* trizinc diantimonide (No. 224), pressure: 4 GPa: DFT-PBE lattice constant a 6.197 Å, density 6.136 g/cm³, mean distance to the nearest neighbour 2.683 Å, mean distance from the Sb site to its 6 nearest neighbours 2.683 Å [lab value: Zn3Sb2 (phase not stated) at ambient pressure: density = 6.3 g/cm³]
* B3Sb2As (No. 44): SCAN mean electron mass 0.30 electron masses
* HfZr2NbO8 (No. 115), -1.5% (001) biaxial strain: DFT (LDA) (remark: doubtful: the average over energy may be far from the value at the Fermi level itself, and can even change the other way) density of states within about 0.4 eV of the Fermi level 0.263 states/eV per atom
* ordered In0.5Ga0.5AlO3 (No. 146), +1.5% (0001) biaxial strain: HSE06@PBE computed band gap 4.68 eV
* HgGaO2 (Cmmm): vdW-DF-cx energy of formation -1.19 eV per atom
* BaSrFeBiSe6 (No. 216): DFT-PBE volume 28.6 Å³ per atom
* Mn3Al (No. 223): AM05 net moment 0.16 μB per atom
* Y3ScP4 (No. 221): DFT-PBEsol longitudinal speed of sound in a polycrystal 6.439 km/s, transverse speed of sound in a polycrystal 3.841 km/s, elastic Debye temperature 458.1 K
* NaCoF4 (Pbcn): PBE+U largest spin moment on one atom 3.240 μB
* ordered MnSe0.25Te0.75 (No. 25): rev-vdW-DF2 longest distance from Te to its first shell of neighbours 2.656 Å
* ordered In0.5Ga0.5Se (No. 187): PBE+D3(BJ) elastic constant C33 38.80 GPa, elastic constant C44 9.31 GPa, Poisson's ratio (Hill average) 0.259
* Ni2Cu5 (R-3m), +2.4% biaxial strain in the (0001) plane: DFT (LDA) volume 11.0 Å³ per atom
* AgAu2 (No. 71), -3% (001) biaxial strain: DFT-PBEsol longest distance from Au to its first shell of neighbours 3.023 Å, strain normal to the (001) plane 4.525 %
* Zn3WN4 (Pmc21): DFT-PBEsol density 7.271 g/cm³, mean distance to the nearest neighbour 1.883 Å, lattice constant a 6.570 Å, lattice constant b 5.634 Å, lattice constant c 5.380 Å
* Ba3Hf2Te7 (No. 139): PET-MAD-S 1.6 (machine-learned potential) (remark: without LO-TO splitting) top optical phonon 167 cm⁻¹
* ordered BaZr0.5Ti0.5O3 (No. 123), -0.8% (110) biaxial strain: rigid-ion Morse (force field) energy relative to the unstrained cell 1.684 meV/atom, mean in-plane stress, positive in tension -2.494 GPa
* PbSnSSe (Pmm2), -0.75% biaxial strain in the (001) plane: DFT (LDA) (remark: without LO-TO splitting) top optical phonon 146 cm⁻¹
* ordered W0.5Mo0.5S1.5Te0.5 (No. 156): PET-OMat-S+D3(BJ) (machine-learned potential) volume 19.0 Å³ per atom
* TiTaSi4 (No. 22), +1% (010) biaxial strain: DFT-r2SCAN density of states within about 0.2 eV of the Fermi level 0.251 states/eV per atom, energy relative to the unstrained cell 4.299 meV/atom, mean in-plane stress, positive in tension 4.859 GPa
* 8H-silicon carbide, +1% (0001) biaxial strain: HSE06@PBE computed smallest direct gap 3.888 eV [lab value: unstrained SiC (3C, F-43m): smallest direct gap = 6.0 eV (298 K)]
* lutetium oxide (No. 167): TPSS (remark: doubtful: the result may have an error that comes from the set-up or the analysis) mean electron mass 0.38 electron masses
* Ni6MnO8 (R-3m): MACE-MPA-0 (machine-learned potential) volume 10.1 Å³ per atom [lab value: Ni6MnO8 (Fm-3m): volume = 9.60 Å³/atom (diffraction)]
* In4TeSeS2 (P3m1): PET-OMat-S+D3(BJ) (machine-learned potential) energy of formation -0.47 eV per atom
* K2NiF4-type strontium orthostannate (No. 139), +2% (100) biaxial strain, out-of-plane dimension fixed: DFT-PBEsol mean electron mass 0.34 electron masses
* Ir3CoAl6 (No. 156): PET-OMat-S (machine-learned potential) bulk modulus 158 GPa
* low-temperature Mn4Al11, +3.6% (100) biaxial strain, out-of-plane dimension fixed: DFT (LDA) (remark: doubtful) largest spin moment on one atom 2.301 μB
* potassium hexabromoselenate (No. 225): PBE0 computed band gap 3.12 eV
* TiCrO2Br2 (Pmm2), on the lattice of TiCrO2Cl2: HSEsol net moment 0.67 μB per atom
* Ba2ZrSnO6 (Fm-3m), +2.4% shear strain between [001] and [110]: DFT-r2SCAN (remark: without LO-TO splitting) top optical phonon 776 cm⁻¹
* RbPb2PBr2 (P-6m2), -1% biaxial strain in the (0001) plane: DFT-PBEsol volume 30.9 Å³ per atom
* VSn3S8 (No. 10), +1.5% axial strain along [100] at fixed cross-section: PBE+D3(BJ) density of states within about 0.4 eV of the Fermi level 0.332 states/eV per atom, spin polarisation near the Fermi level 48.09 %, largest spin moment on one atom 0.777 μB, energy relative to the unstrained cell 1.845 meV/atom, uniaxial stress, positive in tension 1.937 GPa
* K3NaCrCl6 (R-3m), at 8 GPa: LAK density of states within about 0.4 eV of the Fermi level 0.213 states/eV per atom, spin polarisation near the Fermi level 100 %, largest spin moment on one atom 3.739 μB